First-principles data

MS-B86bl predicts that CaAlSiN3 (calcium aluminum silicon nitride) (space group P21, #4) has a formation enthalpy of -1.23 eV per atom.

vdW-DF2 gives Zr2Ni2Si (space group Immm, #71) (remark: doubtful: it includes the strain energy of another functional's geometry) a formation enthalpy of -0.50 eV per atom.

PET-OMAD-S (machine-learned potential) gives ordered Mg0.75Cd0.25Se (space group P-43m, #215) a formation enthalpy of -1.05 eV per atom.

PBEsol predicts that Zr2Ti2C3 (space group R-3m, #166) has a formation enthalpy of -0.80 eV per atom.

vdW-DF3-opt2 predicts that TaCu2Al (space group Fm-3m, #225) has a formation enthalpy of -0.02 eV per atom.

MACE-MPA-0 (machine-learned potential) predicts that Mo3Co (space group Cmmm, #65) has a formation enthalpy of 0.09 eV per atom.

PBEsol gives YIn2Cu3O6 (space group C2/m, #12) a formation enthalpy of -1.55 eV per atom.

PBEsol predicts that ordered RbHgTe0.5Se0.5 (space group C2/m, #12) has a formation enthalpy of -0.55 eV per atom.

As measured, CaSi2 (R-3m) has a formation enthalpy of -113 kJ/mol, or -0.392 eV per atom (give or take 0.017, at 298 K, from vapour pressures by Knudsen effusion). PBEsol predicts that EuGe2-type calcium disilicide (space group P-3m1, #164) has a formation enthalpy of -0.41 eV per atom.

r²SCAN+rVV10 predicts that Cd2AgAu5 (space group I4/mmm, #139) (remark: doubtful: it includes the strain energy of another functional's geometry) has a formation enthalpy of -0.15 eV per atom.

PBEsol gives MgZn2CdTe4 (space group Pm) a formation enthalpy of -0.49 eV per atom.

LDA predicts that K2HfTaO6 (space group Fm-3m, #225) has a formation enthalpy of -2.96 eV per atom.

LDA predicts that CsNaLi2Sn2S4 (space group Cm) (remark: doubtful: it includes the strain energy of another functional's geometry) has a formation enthalpy of -0.97 eV per atom.

vdW-DF2 predicts that ScAuAg2 (space group P4mm, #99) has a formation enthalpy of -0.39 eV per atom.

r²SCAN+D3(BJ) predicts that Hf2VC (space group P63/mmc) has a formation enthalpy of -0.34 eV per atom.

r2SCAN predicts that Mo2Nb2CN3 (space group Pmm2) has a formation enthalpy of -0.87 eV per atom.

MACE-MPA-0 (machine-learned potential) predicts that MnFeCoSi (space group F-43m, #216) has a formation enthalpy of -0.40 eV per atom.

LDA gives BaAg2SnS2Se2 (space group C2, #5) (remark: doubtful: it includes the strain energy of another functional's geometry) a formation enthalpy of -0.77 eV per atom.

vdW-DF3-opt2 predicts that ScHfCu2 (space group I4/mmm, #139) has a formation enthalpy of -0.20 eV per atom.

r2SCAN predicts that K3WO3F3 (space group R3) has a formation enthalpy of -2.76 eV per atom.

PET-OMAD-S (machine-learned potential) predicts that ordered Cs0.2Rb0.8Cl (space group Immm, #71) has a formation enthalpy of -1.98 eV per atom.

r2SCAN gives ordered InP0.6Sb0.4 (space group R3m, #160) a formation enthalpy of -0.26 eV per atom.

BLYP predicts that Li2YScS4 (space group P2/m) has a formation enthalpy of -1.91 eV per atom.

BEEF-vdW gives ordered MoSe1.25Te0.75 (space group P3m1, #156) a formation enthalpy of -0.46 eV per atom.

r²SCAN+D3(BJ)-ATM gives Cd2GeSe4 (space group I-42m, #121) (remark: doubtful: it includes the strain energy of another functional's geometry) a formation enthalpy of -0.55 eV per atom.

BEEF-vdW gives Ca3Zn (space group P-6m2, #187) a formation enthalpy of -0.05 eV per atom.

BLYP predicts that Ca2InIO6 (space group R3, #146) (remark: doubtful: it includes the strain energy of another functional's geometry) has a formation enthalpy of -1.52 eV per atom.

MS-B86bl gives FeB2 (iron diboride) (space group Pmmn, #59) a formation enthalpy of -0.19 eV per atom.

HSE06 predicts that FeIr3 (space group I4/mmm) has a formation enthalpy of -0.18 eV per atom.

r2SCAN predicts that ZnGa2O4 (zinc gallium oxide) (space group Cmcm, #63) has a formation enthalpy of -1.85 eV per atom.

PBEsol gives Co2NiSn4 (space group R-3m, #166) a formation enthalpy of -0.14 eV per atom.

mBEEF predicts that Ag2HgSiS3Te (space group Cm, #8) has a formation enthalpy of -0.33 eV per atom.